Calculated properties

Al2ZrO5 (Cmcm); DSH; theoretical smallest direct gap 8.407 eV
cubic Ca3OZn (Pm-3m, No. 221); PBEsol (remark: without LO-TO splitting); top optical phonon 277 cm-1
tetragonal AuFRaS (P4/nmm, No. 129); PBEsol; energy of formation -1.85 eV/atom
monoclinic Mo3Ni2 (C2/m, No. 12); TM (remark: doubtful: it includes the strain energy of another functional's geometry); energy of formation 0.00 eV/atom
KAuSeS (Pmc21); PBEsol; longitudinal speed of sound in a polycrystal 2.699 km/s; transverse speed of sound in a polycrystal 1.450 km/s; elastic Debye temperature 163.5 K
LaAgGa6 (P4/mmm); SOGGA11; energy of formation -0.37 eV/atom
Ir7Ru (P-6m2); r²SCAN; density 21.08 g/cm³; mean distance to the nearest neighbour 2.708 Å; lattice constant a 5.466 Å; lattice constant c 4.404 Å; mean distance from Ru to its 12 nearest neighbours 2.719 Å; mean distance from Ir to its 12 nearest neighbours 2.721 Å
trigonal GeS2Se6Sn3 (P3m1, No. 156), +0.8% (0001) biaxial strain; rVV10 (remark: without LO-TO splitting); top optical phonon 289 cm-1
orthorhombic AgPd2Pt2Sr (Imm2, No. 44); PBEsol; lattice constant a 5.322 Å; lattice constant b 5.355 Å; lattice constant c 7.561 Å; density 12.31 g/cm³; mean distance to the nearest neighbour 2.815 Å
cubic H6IrNaZn (F-43m, No. 216); LDA (remark: doubtful: it includes the strain energy of another functional's geometry); energy of formation -0.27 eV/atom
orthorhombic Mg4Sr (Fmmm, No. 69); r²SCAN+D3(BJ); density of states within about 0.4 eV of the Fermi level 0.600 states/eV per atom
Ni3CuSn2 (P6/mmm); PBEsol; bulk modulus 133 GPa
monoclinic LiS2 (P2_1/c, No. 14); HSE06; lowest optical phonon at the zone centre (negative if imaginary) -128.4 cm⁻¹
rhombohedral Cs3CuRb2Sb2 (R-3m, No. 166); r²SCAN; energy of formation -0.50 eV/atom
AgAl3Bi2Te2 (P-4m2); PBEsol; elastic constant C44 24.72 GPa; Poisson's ratio (Hill average) 0.317; longitudinal speed of sound in a polycrystal 3.524 km/s; transverse speed of sound in a polycrystal 1.825 km/s; elastic Debye temperature 193.7 K
EuAg4Sb2 (R-3m); PBEsol; volume 21.5 Å³/atom; vs measured: volume = 22.72 Å³/atom (295 K, diffraction)
hexagonal Se2TlY (P6_3/mmc, No. 194); PBEsol; volume 27.8 Å³/atom
monoclinic AlGaInP3 (Cm, No. 8); r²SCAN; mean distance from the P site to its 4 nearest neighbours 2.431 Å
tetragonal AgCu2InSn8 (I4/mmm, No. 139); PBEsol; energy of formation 0.03 eV/atom
rhombohedral Cl6GeK2Zn (R3, No. 146), -1.5% (10-10) biaxial strain; PET-OMAD-S (machine-learned potential); energy relative to the unstrained cell 0.383 meV/atom; mean in-plane stress, positive in tension -0.116 GPa
tetragonal Cs2F5Zn (P4/mmm, No. 123), +1% (001) biaxial strain; MS-PBEl (remark: doubtful: the average over energy may be far from the value at the Fermi level itself, and can even change the other way); density of states within about 0.2 eV of the Fermi level 0.891 states/eV per atom
trigonal Ba3O9SnTi2 (P-3m1, No. 164); HSE06; theoretical band gap 4.10 eV
hexagonal CCuN (P6mm, No. 183), with the lattice vectors of AuCN; revM06; theoretical band gap 4.55 eV
cubic AuFe4Zr (F-43m, No. 216); HSE06; energy of formation -0.13 eV/atom
ZrSnPtS6 (Cm), on the lattice of ZrSnPtSe6; HSE06+D3(BJ); theoretical smallest direct gap 2.104 eV
Pb3HgS2Te2 (P3m1), on the lattice of Cd3HgS2Te2; PBEsol; lowest optical phonon at the zone centre (negative if imaginary) -27.08 cm⁻¹
monoclinic K3Sc3SeTe5 (Cm, No. 8); r²SCAN; static permittivity 14.2
monoclinic AuS2Sb (Pm, No. 6); r²SCAN+D3(BJ); volume 26.1 Å³/atom
tetragonal AgAl7Ca2 (P-4m2, No. 115); PET-MAD-S 1.6 (machine-learned potential); volume 20.8 Å³/atom
tetragonal Sr4Zn (I4/m, No. 87); PBEsol; elastic constant C33 36.82 GPa; elastic constant C44 10.95 GPa; Poisson's ratio (Hill average) 0.315
tetragonal CaSbSn2 (P4/mmm, No. 123), -3% (001) biaxial strain; PET-OMat-S (machine-learned potential) (remark: without LO-TO splitting); top optical phonon 172 cm-1
tetragonal Se2Si (I4/mcm, No. 140); RPA@r²SCAN; energy relative to the I-42d structure 18.04 meV/atom